DFT results

Calculations on Sc4InN5 (I4/m) with PET-OMat-S+D3(BJ) (machine-learned potential) yield a volume of 11.5 Å³ per atom. Calculations on wurtzite gallium(III) arsenide (P63mc, #186) with GW (G0W0@PBE) yield a calculated band gap of 1.28 eV. Measurements on GaAs (F-43m) find a band gap of 1.43 eV (bulk). With SevenNet-l3i5 (machine-learned potential), we obtain for trigonal CdS3Sn2 (P-3m1, #164) a shear modulus (Hill average) of 16.38 GPa, a Young's modulus (Hill average) of 45.14 GPa, an elastic constant C11 of 80.07 GPa, an elastic constant C12 of 53.55 GPa, an elastic constant C13 of 51.09 GPa and an elastic constant C33 of 82.65 GPa. Calculations on tetragonal lead zirconium oxide (P4mm, #99) with PBE yield a volume of 14.9 Å³ per atom. Measurements on PbZrO3 (Pbam) find a volume of 14.27 Å³/atom (100 K, diffraction). Calculations on RbKH4N2 (Pm) with AM05 yield a mean electron mass of 0.41 electron masses. With LDA, we obtain for NiAs-type molybdenum mononitride (remark: doubtful) a longitudinal speed of sound in a polycrystal of 7.814 km/s. With PBE, we obtain for Nd5Cr2C6 (R-3m) a volume of 16.7 Å³ per atom. With SevenNet-l3i5 (machine-learned potential), we obtain for rhombohedral BN2Sc (R3m, #160) an energy of formation of -0.79 eV per atom. With MACE-MPA-0 (machine-learned potential), we obtain for orthorhombic CHf4N4Zr (Imm2, #44) (ε_biax = -1.6% in the (001) plane) a volume of 11.7 Å³ per atom. Calculations on monoclinic titanium orthosilicate (C2, #5) (ε_biax = +1% in the (010) plane) with PBEsol yield a longest distance from Ti to its first shell of neighbours of 1.821 Å and a strain normal to the (010) plane of 0.383 %. With PBE, we obtain for Sb5GaN4As2 (P31m) a calculated band gap of 0.00 eV. Calculations on InGaO3 (Cm) (-1% uniaxial strain along [010]) with r²SCAN yield a calculated smallest direct gap of 1.932 eV. In the lab, unstrained InGaO3 (β-Ga2O3 type, C2/m) shows a band gap of 3.3 eV (approximate). With PBE+D3(BJ), we obtain for InGaS2 (R3m) (remark: doubtful) a mean electronic relative permittivity of 6.933 and a long-wavelength refractive index (mean over directions) of 2.633. With r²SCAN, we obtain for monoclinic IrNi7Si8 (Cm, #8) (pressure: 6 GPa) a density of states within about 0.4 eV of the Fermi level of 0.238 states/eV per atom. With PBEsol, we obtain for monoclinic ordered Hf0.25Ti0.75Si0.5Ge0.5 (Pm, #6) a shortest distance from Si to its first shell of neighbours of 2.477 Å and a longest distance from Si to its first shell of neighbours of 2.918 Å. With rev-vdW-DF2, we obtain for Sn2SbVO6 (Amm2) (on the lattice of Sn2SbNbO6) a mean distance to the nearest neighbour of 1.980 Å and a mean distance from the V site to its 4 nearest neighbours of 1.840 Å.